First-principles data

When Pb₂GeTe₃ (space group P3m1, trigonal) is calculated with r2SCAN+rVV10, the ρ is 7.67 g/cm3, the energy above the lowest-energy combination of other phases is 36 meV/atom and the cohesive energy Ec is 3.28 eV atom⁻¹.
We ran HSE06 hybrid DFT on rocksalt ScSb and found that its calculated bandgap energy is 0.00 eV.
When LiTi₄O₈ (space group Cm, monoclinic) is calculated with r2SCAN meta-GGA, the shear elastic modulus is 67 GPa and the elastic modulus (E) is 180 GPa.
We ran r2SCAN meta-GGA on the Ba₇CaMn₄Fe₄O₂₄ (10-11) surface (space group R3m, rhombohedral) and found that its specific surface energy is 1.02 J/m².
When tetragonal W₅Si₃ is calculated with r2SCAN meta-GGA, the elongation of the equilibrium morphology is 1, the flatness of the equilibrium crystal habit is 1.072, the fractional area of the dominant set of symmetry-equivalent faces on the Wulff polyhedron is 33 %, the ⟨γ⟩_Wulff is 2.40 J/m², the formation energy of a 5-nanometer particle is 0.109 eV atom⁻¹ and the particle sphericity from the Wulff construction is 0.96.
When Nd₅Ir₂Bi (space group I4/mcm, tetragonal) is calculated with r2SCAN meta-GGA (remark: 4f moments left out), the maximum local moment m_max is 0.02 μB, the magnetization is 0.02 T and the abs(P(EF)) is 8 %.
We ran r2SCAN+rVV10 on CaGa₂Te₄ (space group I422, tetragonal) and found that its ρ is 5.30 g/cm3, its energy above the lowest-energy combination of other phases is 40 meV/atom and its cohesive energy Ec is 3.40 eV atom⁻¹.
When Li3PS4 (space group I-42m) is calculated with r2SCAN meta-GGA, the atomic volume is 19.5 A^3/atom.
We ran r2SCAN+rVV10 on the Ca₂WO₅ (001) surface (space group Pnma, orthorhombic) (remark: a learned potential puts a cut that couldn't be used 0.20 J/m² lower; the crystal distorts in a learned potential) and found that its electron affinity Eea calculated with a semilocal XC functional is 1.75 eV and its IE (semilocal DFT) is 4.96 eV.
We ran r2SCAN+rVV10 on the (100) surface of BaPb2O2Te (space group P21/m) and found that its specific surface energy is 0.27 J/m².
When Tl₂Ti₃Sn(PO₄)₆ (space group R3, rhombohedral) is calculated with HSE06 hybrid DFT, the total magnetic moment per atom is 0.00 μB per atom.
When MgAlAsTe (space group R3m, rhombohedral) is calculated with r2SCAN+rVV10 (remark: no self-trapped carrier was found), the self-trapping energy EST of a hole is 0.00 eV.
We ran r2SCAN meta-GGA on MoCd₈Zn₇Si₁₆P₃₂ (space group I-4, tetragonal) and found that its maximum local moment m_max is 2.02 μB and its magnetization is 0.04 T.
When PbCd₁₂Zn₃S₁₆ (space group I-43m, cubic) is calculated with r2SCANh, the formation enthalpy is -0.83 eV atom⁻¹.
When ordered Mg₀.₂Hg₀.₈Te (space group I-4m2, tetragonal) is calculated with r2SCAN meta-GGA, the formation enthalpy is -0.37 eV atom⁻¹.
We ran r2SCAN+rVV10 on the K₄Zn₃F₁₀ (001) surface (space group I4/mmm, tetragonal) and found that its specific surface energy is 0.31 J/m².
When the ScMn₂ (110) surface (space group Cmcm, orthorhombic) is calculated with r2SCAN meta-GGA, the specific surface energy is 1.57 J/m².
When Al at infinite dilution in MgNiSi₂ (space group P2₁/m, monoclinic) is calculated with r2SCAN meta-GGA, the dilute heat of solution of Al is -0.13 eV, the solution energy of Al at the solubility limit is 0.66 eV and the ΔV per Al atom is 3.6 Å³.
When the (100) surface of LiSr8 (space group I4/mmm) is calculated with r2SCAN meta-GGA, the specific surface energy is 0.37 J/m².
When Zr₂Cu (space group I4/mcm, tetragonal) is calculated with r2SCAN meta-GGA, the formation enthalpy is -0.11 eV atom⁻¹. Experimentally, Zr2Cu (I4/mmm) has a formation enthalpy of -33 kJ/mol (by calorimetry).
When C₄S₂F₁₂ (space group P2₁/c, monoclinic) is calculated with r2SCAN+rVV10, the shear elastic modulus is 9 GPa and the elastic modulus (E) is 22 GPa.
When Sr₂₄ZrGe₇O₄₀ (space group Imm2, orthorhombic) is calculated with r2SCANh, the calculated band gap in the presence of spin-orbit coupling is 4.28 eV, the ρ is 5.17 g/cm3 and the energy above the lowest-energy combination of other phases is 53 meV/atom.
We ran r2SCAN+U+rVV10 on the (100) surface of CaCu2O2 (space group I41/amd) and found that its specific surface energy is 0.91 J/m².
We ran r2SCAN meta-GGA on CaCuGe (space group P-6m2) and found that its formation enthalpy is -0.49 eV atom⁻¹.
When the Ca₂CoRu₃B₄ (11-1) surface (space group C2, monoclinic) (slab: large) is calculated with RPBE, the H adsorption energy (RPBE) is -0.83 eV, the adsorption energy of CO calculated with the RPBE functional is -2.399 eV and the H adsorption energy minus CO adsorption energy (RPBE) is 1.57 eV.
When ZrMoAl₆ (space group P4/mmm, tetragonal) is calculated with r2SCAN+rVV10, the ρ is 4.54 g/cm3, the energy above the lowest-energy combination of other phases is 27 meV/atom, the cohesive energy Ec is 4.71 eV atom⁻¹ and the DOS at EF is 0.29 per eV per atom.
When LaPr₃Ga₄O₁₂ (space group Pm, monoclinic) is calculated with HSE06 hybrid DFT (remark: 4f levels left out), the calculated bandgap energy is 5.49 eV.
We ran r2SCAN meta-GGA on the (311) surface of Fe2TiAl (space group Fm-3m) and found that its specific surface energy is 2.19 J/m².
When NaNi(SO4)F (space group C2/c) is calculated with r2SCAN+U, the calculated lowest direct bandgap is 4.54 eV.
We ran r2SCAN meta-GGA on pyrochlore Bi₂Ru₂O₇ and found that its ρ is 8.82 g/cm3, its energy above the lowest-energy combination of other phases is 8 meV/atom, its cohesive energy Ec is 4.59 eV atom⁻¹ and its DOS at EF is 0.24 per eV per atom.
When the ZrTaSi (001) surface (space group I4/mmm, tetragonal) is calculated with r2SCAN meta-GGA, the WF is 3.05 eV.
When the (10-10) surface of CaAlGe2 (space group P-3m1) is calculated with r2SCAN meta-GGA, the specific surface energy is 0.80 J/m².